First-principles data

formula  symmetry  system  method  remark  result  lab value
C₁₀H₁₀FeN₄O₁₀  P-1  at 4.5 GPa  DFT-HSE06  -  magnetization M 0.11 μB per atom  -
NbS₂H  R3m  -  r2SCAN+D3(BJ)  -  elastic tensor component C13 9.67 GPa; elastic tensor component C33 48.40 GPa; elastic tensor component C44 14.17 GPa; ν (Hill average) 0.237  -
AuCu₃  I4/mmm  +3% uniaxial strain along [001]  DFT-PBEsol  -  average volume per atom 12.9 Å³ per atom  unstrained AuCu3 (Pm-3m): volume = 13.08 Å³/atom (diffraction)
Mn2Ru2PtNi3  C2/m  -  PET-OMat-S (machine-learned potential)  -  average volume per atom 12.8 Å³ per atom  -
Mo₃Co₄Sn₂  P-3m1  +1.12% shear strain between [1-100] and [0001]  r2SCAN+rVV10  -  DOS near EF (about ±0.2 eV) 0.570 states/eV per atom; DOS spin polarization near EF 26.59 %; largest on-site spin moment 1.674 μB  -
PbH₂S₂  P-3m1  -  vdW-DF  -  bulk modulus B0 17 GPa  -
K₂CdGe  Cmcm  -  WC  doubtful: the gap is so narrow that the bands may be crossed or inverted  calculated bandgap 0.05 eV  -
MgZnCo₄S₈  F-43m  -3% biaxial strain in the (111) plane, other dimensions held  DFT-PBEsol  -  calculated smallest direct gap 0.608 eV  -
Gd₂Pd₆In  P-3m1  -  SevenNet-0 (machine-learned potential)  without LO-TO splitting  top zone-centre optical mode 204 1/cm  -
MgAg2ZrSe4  I-4  +1.2% biaxial strain in the (001) plane  DFT-PBEsol  -  calculated smallest direct gap 1.965 eV  -
MoNi₅Al₄  P4/mmm  +1.5% biaxial strain in the (001) plane  DFT-r2SCAN  -  strain along the (001) plane normal -2.044 %  -
GaSc₂B₂P₄N  Imm2  -  DFT-r2SCAN  -  crystallographic density Dx 3.264 g/cm³; average distance from each atom to its closest neighbor 2.081 Å; a-axis lattice constant 3.282 Å; lattice constant b 24.28 Å; lattice parameter c 4.075 Å; average Sc-site bond length (4 nearest neighbors) 2.618 Å  -
TaCo₄Al₃  I4/mmm  -  DFT (LDA)  doubtful: it includes the strain energy of another functional's geometry  formation energy from the elements -0.58 eV per atom  -
Cu₂CdGeTe₄  I-4  -  DFT-HSE06  -  calculated bandgap 0.47 eV  -
SnMg5Se4Te2  P3m1  -  DFT-HSE06  -  formation energy from the elements -1.06 eV per atom  -
Ba₂CuInO₃S  P4/nmm  +3% shear strain between [110] and [001]  DFT-HSE06  -  median of the energy distribution of optical transitions 7.784 eV  -
Sr3Cu2Zn2Sb4  P-3m1  -  DFT-r2SCAN  -  average volume per atom 26.6 Å³ per atom  -
Sr₂GaNbO₆  I4/m  -  WC  doubtful  CBM effective mass 1.35 m_0  -
IrCuAl2  Cmme  -2.4% uniaxial strain along [010], other dimensions held  DFT-HSE06  -  calculated bandgap 0.00 eV  -
TlTaO3  Fd-3m  -  LAK  -  average volume per atom 15.6 Å³ per atom  -
SrMgCoGa₂  P4/mmm  spins alternating (100) planes  DFT-r2SCAN  -  magnetization M 0.00 μB per atom  -
PbFCl  -  sheet  DFT (LDA)  -  mh* (harmonic average over directions) 0.847 m_0; in-plane ⟨Y2D⟩ 56.22 N/m  -
SiS₂  I4/mcm  -  PBEsol+D3(BJ)+SOC  -  CBM effective mass 0.79 m_0  -
Te  R-3  at 1.5 GPa  PET-OMat-S+D3(BJ) (machine-learned potential)  -  average volume per atom 31.4 Å³ per atom  Te (P3221) at ambient pressure: volume = 33.77 Å³/atom (diffraction)